Simulation summary

According to PBEsol on HSE06 bands + spin-orbit coupling, Ga2AlNP2 [I-4m2] (-3.6% biaxial strain in the (001) plane) has an electron mobility at 300 K (mean over directions) of 1136 cm²/(V s), an electron mobility at 300 K (in the strained plane, on average) of 1077 cm²/(V s), an electron mobility at 300 K (normal to the strained plane) of 1252 cm²/(V s), a hole mobility at 300 K (mean over directions) of 114.4 cm²/(V s), a hole mobility at 300 K (in the strained plane, on average) of 139.6 cm²/(V s) and a hole mobility at 300 K (normal to the strained plane) of 64.12 cm²/(V s).
According to PBEsol on HSE06 bands + spin-orbit coupling, TaRuP [F-43m] has an electron mobility at 300 K (mean over directions) of 590.8 cm²/(V s) and a hole mobility at 300 K (mean over directions) of 157.1 cm²/(V s).
At the PBEsol on HSE06 bands + spin-orbit coupling level, NaCl-type cadmium monosulfide (remark: doubtful) shows an electron mobility at 300 K (mean over directions) of 195.4 cm²/(V s), an electron mobility at 300 K (in the strained plane, on average) of 195.4 cm²/(V s), an electron mobility at 300 K (normal to the strained plane) of 195.4 cm²/(V s), a hole mobility at 300 K (mean over directions) of 26.01 cm²/(V s), a hole mobility at 300 K (in the strained plane, on average) of 26.01 cm²/(V s) and a hole mobility at 300 K (normal to the strained plane) of 26.01 cm²/(V s). In the lab, CdS (P63mc) shows an electron mobility of 250 cm²/(V s) (295 K). In the lab, CdS (hexagonal, P63mc) shows a hole mobility of 50 cm²/(V s) (300 K, highest reported).
At the PBEsol on HSE06 bands + spin-orbit coupling level, wurtzite indium monophosphide (-2.4% biaxial strain in the (11-20) plane) shows an electron mobility at 300 K (mean over directions) of 3146 cm²/(V s), an electron mobility at 300 K (in the strained plane, on average) of 3127 cm²/(V s), an electron mobility at 300 K (normal to the strained plane) of 3185 cm²/(V s), a hole mobility at 300 K (mean over directions) of 252.2 cm²/(V s), a hole mobility at 300 K (in the strained plane, on average) of 311.2 cm²/(V s) and a hole mobility at 300 K (normal to the strained plane) of 134.1 cm²/(V s). As measured, unstrained InP (phase not stated) has a hole mobility of 150 cm²/(V s) (300 K, pure material). As measured, unstrained InP (sphalerite, F-43m) has an electron mobility of 4600 cm²/(V s) (298 K).